Calculated properties

Compound	Symmetry	System	experimental value	Method	Cell volume per atom [A^3/atom]
Ni2AuCu	Cmmm	-	-	PET-OMat-S (machine-learned potential)	13
Ti3In	Pm-3m	-	-	revTPSS	17
Ga4Al2N4SbP	Cm	-	-	HISS+SOC	14
ordered In0.125Ga0.875Se0.75S0.25	P3m1	+1% uniaxial strain along [11-20]	-	r2SCAN+D3(BJ)-ATM	25
Rb3AgMg4Sb4	I4mm	-	-	GGA-PBEsol	32
Pd4AuCu	P4/mmm	-	-	PET-MAD-S 1.6 (machine-learned potential)	15
Al2BAs3	P3m1	+2% biaxial strain in the (0001) plane	-	r²SCAN	21
Na2LiH2At	I4/mmm	-	-	PET-MAD-S 1.6 (machine-learned potential)	19
InTiPt6	P4/mmm	-	-	LDA	15
KPdO6Br	P312	-	-	SevenNet-0+D3(BJ) (machine-learned potential)	15
HfZr2S2Se2Te2	Cm	-	-	rVV10	27
Cl	P21/c	at 1.5 GPa	Cl (Cmce) at ambient pressure: volume 28.86 Å³/atom (113 K, diffraction)	r2SCAN+D3(BJ)	24
RuCo2NiSi8	P4/mmm	-	-	GGA-PBEsol	13
Rb2CuAuO4	Amm2	-	-	r²SCAN	21
Ga2SiSe	I-42d	-	-	r²SCAN	23
Cu3SbTe4	I-42m	-	-	BEEF-vdW	30
ordered MgS0.75Te0.25	Cm	-	-	vdW-DF-cx	26
CaAlPO	P63mc	-	-	SOGGA11	18
HfSiO4	I-4m2	-	HfSiO4 (I41/amd): volume 10.73 Å³/atom (diffraction)	HSE	23
Ba2CaC3N6	C2/m	-	-	LDA	17
LaRuGeSi2	Fmm2	-	-	PET-OMat-S (machine-learned potential)	19
YRu2P2	I4/mmm	-	-	optB88-vdW	16
CoNiAu2Sn8	I4/mmm	-	-	GGA-PBEsol	22
Pt3Li2	P-3m1	-	-	GGA-PBEsol	14